Computed values

According to r2SCAN+D3(BJ), β-InSe (P63/mmc) has a computed widest DOS gap near the Fermi level EF of 0.899 eV and a computed E_LUMO − E_HOMO of 0.899 eV. As measured, InSe (P63/mmc) has a band gap of 1.28 eV.

At the DFT-r2SCAN level, a Te substitutional on S (TeS) (next to 3 Cd and 1 Zn) in ordered Cd₀.₆Zn₀.₄S₀.₄Se₀.₆ (R3m, rhombohedral) (with 12.5% tellurium) shows a computed widest DOS gap near the Fermi level EF of 1.116 eV and a computed E_LUMO − E_HOMO of 1.116 eV.